First-principles data

r2SCAN run on (112̄0)-oriented Cu₂InAlO₄ surface (R3̄m), 6.1 Å thick film finished: calculated minimum vertical band gap = 0.564 eV
HSE06 run on (1 1 0)-oriented elemental silicon surface (Ia3̄), hydrogen-terminated film, 9.3 Å thick finished: calculated minimum vertical band gap = 1.180 eV [experimental value: bulk Si (Ia-3): band gap 0.03 eV (far-infrared transmission)]
PBE run on (1 0 0)-oriented AuInAsCl surface (Pmn2₁), 6.1 Å thick film finished: calculated minimum vertical band gap = 0.916 eV
HSE06@PBE run on vacancy-ordered double perovskite Rb2TeCl6 (Fm-3m), (111) surface, 18.3 Å film finished: calculated minimum vertical band gap = 3.470 eV
HSE06@PBE run on (0 0 1)-oriented zirconium oxide sulfide surface (P2₁3), 11.4 Å thick film finished: calculated minimum vertical band gap = 3.209 eV
HSE06@PBE run on (101̄0)-oriented wurtzite gallium monoarsenide surface (P6₃mc), 13.9 Å thick film finished: calculated minimum vertical band gap = 1.472 eV [experimental value: bulk GaAs (cubic, F-43m): band gap 1.42 eV (direct)]
WC run on (0 0 1)-oriented B1 zinc monoxide surface, 12.8 Å thick film finished: calculated minimum vertical band gap = 2.227 eV [experimental value: bulk ZnO (wurtzite, P63mc): band gap 3.37 eV (bulk)]
PBEsol+D3(BJ) run on InGaSe₂ (P3̄m1), 2D form, 3-layer finished: calculated minimum vertical band gap = 0.890 eV